Simulation summary

PBE predicts that the (1 0 0) surface plane of orthorhombic perovskite LaGaO3 (11.0 Å thick film) has a calculated energy gap of 2.72 eV. In experiments on bulk LaGaO3 (orthorhombic perovskite, Pnma), the band gap is 4.4 eV.

PET-OMat-S+D3(BJ) (machine-learned potential) predicts that monoclinic ordered Ga0.5Al0.5As0.5Sb0.5 (Pm) has a ΔE_f of -0.18 eV atom⁻¹.

optB88-vdW gives the (100) surface of In2GaAs3 (I-4m2) (6.3 Å film) (remark: doubtful: it includes the strain energy of another functional's geometry) an E_surf of 0.65 J m⁻².

HSE06+D3(BJ) predicts that the (1 1 0) surface plane of zinc blende SnC (d_slab = 7.1 Å, hydrogen termination) has a calculated E_g^dir of 3.012 eV.

r2SCAN predicts that TaNb7C2N2 (Pm) has a theoretical density of 8.820 g/cm3, an average distance from each atom to its closest neighbor of 2.174 Å, an a-axis length of 4.917 Å, a unit-cell parameter b of 3.122 Å, a c of 10.83 Å and a cell angle beta (conventional cell) of 90.09 deg.

PBEsol predicts that a sheet of WMoSe4 (Pmmn) (1 layer) (remark: doubtful: it includes the strain energy of another functional's geometry) has a ΔE_f of -0.60 eV atom⁻¹.

PBE+D3(BJ) gives a (11-20) slab of AlBN2 (thickness of about 7 Å, with substitution of the outermost N by Sb) a calculated energy gap of 1.07 eV.

rSCAN predicts that a free-standing 2D crystal of ε-InSe (2L) has an E_vac − E_CBM of 4.57 eV. When InSe (layered, R3m) is measured, the electron affinity is 4.45 eV (few layers).